Q: What does r²SCAN+rVV10 give for TiNiPt$_2$AlGa [Pmm2] (1:1 superlattice) (remark: doubtful: it includes the strain energy of another functional's geometry)?
A: The formation energy from the elements is -0.70 eV atom⁻¹.

Task: estimate the WC result for MnCo$_2$Al [Fm-3m].
Answer: formation energy from the elements -0.35 eV atom⁻¹
In the lab, MnCo2Al (alloy, Pm-3m) shows a formation enthalpy of -110.4 kJ/mol (298 K, high-temperature direct synthesis calorimetry).

Task: estimate the DFT (PBEsol) result for Sr$_2$Sb$_2$O$_4$BrCl [Pm] (1:1 superlattice).
Answer: formation energy from the elements -2.13 eV atom⁻¹

Task: estimate the r2SCAN meta-GGA result for Th$_2$CuAgAsPO$_2$ [Pm] (2:2 superlattice).
Answer: formation energy from the elements -2.10 eV atom⁻¹

Task: estimate the SevenNet-0 (machine-learned potential) result for NbN (niobium(III) nitride) [P-62m].
Answer: formation energy from the elements -0.88 eV atom⁻¹
Experiment gives NbN (phase not stated) a formation enthalpy of -235.9 kJ/mol (298 K).

Task: estimate the MS-B86bl result for TiBrClI$_2$ [Cmmm] (2:2 superlattice) (remark: doubtful: it includes the strain energy of another functional's geometry).
Answer: formation energy from the elements -0.95 eV atom⁻¹

Task: estimate the DFT-LDA result for Ta2WTi [P4/mmm] (remark: doubtful: it includes the strain energy of another functional's geometry).
Answer: formation energy from the elements 0.02 eV atom⁻¹

Task: estimate the DFT (PBEsol) result for BaAuAs [P6$_3$/mmc].
Answer: formation energy from the elements -0.93 eV atom⁻¹

Q: What does HSE06 hybrid DFT give for SrPt$_3$C [P4mm]?
A: The formation energy from the elements is -0.27 eV atom⁻¹.

Task: estimate the RPA@r²SCAN result for ordered Sc$_{0.5}$In$_{0.5}$N [P-4m2] (1:1 superlattice).
Answer: formation energy from the elements -0.86 eV atom⁻¹

Task: estimate the r²SCAN+SOC result for AlB2-type TaB2 [P6/mmm].
Answer: formation energy from the elements -0.67 eV atom⁻¹
When it is measured, the formation enthalpy is -209.3 kJ/mol (298 K).

Q: What does MACE-MPA-0 (machine-learned potential) give for ordered Mo$_{0.5}$W$_{0.5}$V$_4$ [P4/n] (2:2 superlattice)?
A: The formation energy from the elements is -0.05 eV atom⁻¹.

Q: What does r2SCAN meta-GGA give for ZrNbC [P3m1] (3 + 3 superlattice)?
A: The formation energy from the elements is -0.64 eV atom⁻¹.

Q: What does HSE06 hybrid DFT give for USbTe [P4/nmm] (remark: doubtful: it includes the strain energy of another functional's geometry)?
A: The formation energy from the elements is -1.11 eV atom⁻¹.

Q: What does mBEEF give for Sc$_2$BiSb [P3m1] (4:4 superlattice) (remark: doubtful: it includes the strain energy of another functional's geometry)?
A: The formation energy from the elements is -0.90 eV atom⁻¹.

Task: estimate the DFT (PBEsol) result for RbCN [R3m].
Answer: formation energy from the elements -0.21 eV atom⁻¹
When RbCN (Fm-3m) is measured, the formation enthalpy is -117 kJ/mol (298.15 K).

Q: What does DFT (PBEsol) give for Mg$_2$Sn$_2$SbPAs$_2$ [P1] (1:1 superlattice)?
A: The formation energy from the elements is -0.22 eV atom⁻¹.

Q: What does r2SCAN meta-GGA give for Zn$_2$InGaP$_2$O$_2$ [Pm] (2:2 superlattice)?
A: The formation energy from the elements is -0.87 eV atom⁻¹.

Task: estimate the PET-OMat-S (machine-learned potential) result for Fe$_2$CoNi$_4$W [P4/mmm] (2:2 superlattice).
Answer: formation energy from the elements -0.03 eV atom⁻¹

Task: estimate the HSE06 hybrid DFT result for Mg$_3$ZnSe$_2$S$_2$ [Pm] (2:2 superlattice).
Answer: formation energy from the elements -1.32 eV atom⁻¹

Task: estimate the TPSS result for KBaSb [P63/mmc].
Answer: formation energy from the elements -0.87 eV atom⁻¹

Q: What does DFT (PBEsol) give for ordered Ta$_{0.25}$Nb$_{0.75}$Co [I4mm]?
A: The formation energy from the elements is -0.05 eV atom⁻¹.

Task: estimate the SevenNet-l3i5 (machine-learned potential) result for LiNbO3-type magnesium titanium trioxide [R3c].
Answer: formation energy from the elements -2.94 eV atom⁻¹
Experimentally, MgTiO3 (R-3) has a formation enthalpy of -3.2597 eV/atom (298.15 K, solution calorimetry).

Task: estimate the DFT (PBEsol) result for HfFe$_4$Zn [F-43m].
Answer: formation energy from the elements -0.22 eV atom⁻¹

Q: What does TM give for A15 niobium-three-tin (remark: doubtful: it includes the strain energy of another functional's geometry)?
A: The formation energy from the elements is -0.31 eV atom⁻¹.
Experimentally, NbSn0.3333 (alloy, Pm-3n) has a formation enthalpy of -21.59 kJ/mol (298 K, Knudsen effusion mass spectrometry at high temperature).

Task: estimate the DFT (PBEsol) result for Hf$_2$Zn [I4/mmm].
Answer: formation energy from the elements -0.17 eV atom⁻¹

Q: What does HSE06 hybrid DFT give for Rh$_3$Pt [I4/mmm] (remark: doubtful: it includes the strain energy of another functional's geometry)?
A: The formation energy from the elements is -0.01 eV atom⁻¹.

Q: What does DFT (PBEsol) give for HfTiCo2Pd2In2 [P4mm] (1 + 1 superlattice)?
A: The formation energy from the elements is -0.49 eV atom⁻¹.

Q: What does SG4 give for Mg2TiVIr2Zn2 [Pmn21] (2 + 2 superlattice)?
A: The formation energy from the elements is -0.31 eV atom⁻¹.

Task: estimate the WC result for Ca$_2$Ni$_3$CuSiGe [P3m1] (1:1 superlattice) (remark: doubtful: it includes the strain energy of another functional's geometry).
Answer: formation energy from the elements -0.46 eV atom⁻¹

Q: What does HSE06 hybrid DFT give for Ag$_2$CuNiIn$_4$ [P-6m2] (2:2 superlattice)?
A: The formation energy from the elements is 0.03 eV atom⁻¹.

Q: What does r2SCAN meta-GGA give for Ni$_2$B (dinickel boride) [P6$_3$/mmc]?
A: The formation energy from the elements is -0.07 eV atom⁻¹.
Measurements on Ni2B (tetragonal, I4/mcm) find a formation enthalpy of -63.8 kJ/mol (298 K).